UGa₃ [Pm-3m], point defect Cd_Ga, 1-in-24 replacement / GGA-PBEsol / ΔE_sub: 1.07 eV
HfZrTi₂Se₈, point defect S_Se (next to 2 Ti and 1 Zr) in a sheet, 1-in-32 replacement / r²SCAN / ΔE_sub: -0.34 eV
Mg₅IrPd₄(110) [P4/mmm], 9.0 Å thick film / HSE (remark: doubtful: it includes the strain energy of another functional's geometry) / surface energy per unit area: 1.36 J m-2
BaCuP₂O₇ [P-1], point defect V_O⁰ (site 6 of 7), 44-site supercell / r²SCAN+D3(BJ) / net spin magnetization integrated over the cell: 4 μB / largest atomic spin magnetic moment: 0.738 μB
PdNiCuIn₂ [P3m1], point defect Ag_Pd (next to 4 Cu, 4 In and 3 Ni), 25% Ag substitution / HSE03 / density of states within about 0.4 eV of the Fermi energy: 0.366 states/eV per atom
Ir₃Zn(11-20) [P-6m2], 4.1 Å thick film / MVS / workfunction: 4.16 eV
hexagonal NiTe / r²SCAN / elastic stiffness c33: 152.4 GPa / elastic stiffness c44: 24.55 GPa / isotropic Poisson ratio (VRH): 0.363 / longitudinal sound velocity v_l (polycrystalline): 4.193 km s⁻¹ / transverse acoustic velocity v_T in polycrystalline form: 1.943 km s⁻¹ / Debye temperature from elastic constants: 247.4 K
Mg₄Sc₅Rh [P4/mmm] / HSE / theoretical band gap: 0.00 eV
wolframite-type MgMoO₄, point defect Sn_Mg, 1-in-4 replacement / HSE / theoretical largest E_g near the Fermi energy: 3.322 eV / theoretical E_LUMO − E_HOMO: 0.000 eV [lab value: undoped MgMoO4 (C2/m): band gap 4.97 eV (single crystal, optical absorption edge)]
Al2BP2As [P3m1] / TM / directionally averaged hole effective mass (harmonic mean): 0.290 mₑ
zinc blende BePo / HSE / lattice parameter along the a axis: 5.838 angstrom / crystal density: 7.278 g/cc / mean nearest-neighbour (NN) spacing: 2.528 angstrom / min. internuclear distance: 2.528 angstrom [lab value: a = 5.838 Å (zincblende, 298 K), density 7.3 g/cm³ (sphalerite)]
ordered Zr₀.₈Ti₀.₂N [I4/m], point defect V_Zr⁰, 30-atom simulation cell, with respect to the elemental phases / r²SCAN+SOC (remark: doubtful: it includes the strain energy of another functional's geometry) / E_form: 2.49 eV
weissbergite (TlSbS₂), (001) surface plane, 11.2 Å thick film / v2-sregTM / E_vac − E_VBM: 5.24 eV
Zn2Cl3Br [Pmm2], Se substituting for Cl (site 3 of 3), 1 in 12 / PBEsol+SOC / net spin magnetization integrated over the cell: 0.996 μB / largest atomic spin magnetic moment: 0.499 μB / largest magnitude of the atomic orbital moment μ_L: 0.039 μB
BaRhPdSb₂, slab model of the (100) surface, about 9 Å thick, orientation given in the ordered crystal's axes, with iridium in place of the outermost rhodium / GGA-PBEsol / mean nearest-neighbour (NN) spacing: 2.733 angstrom / vertical distance between the top and bottom atoms: 7.360 angstrom / distance from a substituted site to the nearest host atom in the film: 2.577 angstrom
Ca₂Ir₃Si [R-3m], point defect Ir_Si⁰, 24-atom simulation cell, with respect to the elemental phases / r²SCAN / E_form: 1.13 eV
ZrTaSi [P-62m] / HISS / theoretical band gap: 0.00 eV
BaGa₂Si₂(110) [Cmcm], 11.9 Å thick film / r²SCAN+SOC (remark: doubtful) / density of states within about 0.2 eV of the Fermi energy: 0.277 states/eV per atom
Sn3SiGe [Imma] / GFN1-xTB (tight binding) / highest Gamma-point phonon wavenumber of the calculated cell: 343.0 cm⁻¹ / enthalpy of mixing ΔH_mix from the Imma end members Sn₃Si₂ and Sn₃Ge₂: -47.13 meV per atom
Au₄Cu₃Zn [C2/m], point defect Pd_Cu (next to 8 Au and 4 Zn), 1-in-12 replacement / r²SCAN / density of states within about 0.4 eV of the Fermi energy: 0.301 states/eV per atom
LaPd₂Al₂ [P4/nmm], point defect Zn_Pd (4-fold site), 1-in-16 replacement / r²SCAN / lattice parameter along the a axis: 4.418 angstrom / c-axis lattice parameter: 10.12 angstrom / average nearest-neighbor distance at the 4-coordinate dopant site: 2.538 angstrom / per-atom volume change ΔV/V_0: 0.046 %
CaHgSn(10-10) [P6₃mc], 12.5 Å thick film / HSE (remark: doubtful: it includes the strain energy of another functional's geometry) / surface energy per unit area: 0.95 J m-2
PtPd3Ag2 [P21/m] / r²SCAN / density of states within about 0.4 eV of the Fermi energy: 0.907 states/eV per atom
Ca₂OCl₂ [P-3m1] / rVV10 / directionally averaged hole effective mass (harmonic mean): 1.365 mₑ
Mg₂Pt₅Sb [Pbam], point defect Mg_Sb⁰, 32-atom simulation cell, with respect to the elemental phases / HSE (remark: doubtful: it includes the strain energy of another functional's geometry) / E_form: -1.07 eV
Ti₂IrGe₂ [P4/mnc] / GGA-PBEsol (remark: without LO-TO splitting) / highest Γ-point phonon frequency: 339 cm⁻¹
La2Ag3CuSn4 [P-4m2], neutral Sn vacancy (site 3 of 3), 30-atom cell / mBEEF / density of states within about 0.4 eV of the Fermi energy: 0.416 states/eV per atom
Ag₂GeSSe₂(100) [Cmc2₁], 6.1 Å thick film / r²SCAN+D3(BJ)-ATM / E_vac − E_VBM: 5.68 eV
Y₃TiGa₁₂ [P4/mmm], point defect Nᵢ⁰, 32-site supercell / r²SCAN / density of states within about 0.4 eV of the Fermi energy: 0.385 states/eV per atom
BiInS₃(001) [Pnma], 13.0 Å thick film / GW (G0W0@r²SCAN) / theoretical lowest direct bandgap: 3.033 eV [lab value: BiInS3 (Pnma): band gap 1.3 eV (film, 500 nm, optical absorption)]
Ga3NPAs [Imm2], (100) surface, 3.7 Å film / r²SCAN / surface energy per unit area: 0.57 J m-2
HfNb2Si2, (100) film, about 10 Å thick (on the ordered crystal's own axes), with Zr for the outermost Nb / GGA-PBEsol / workfunction: 3.72 eV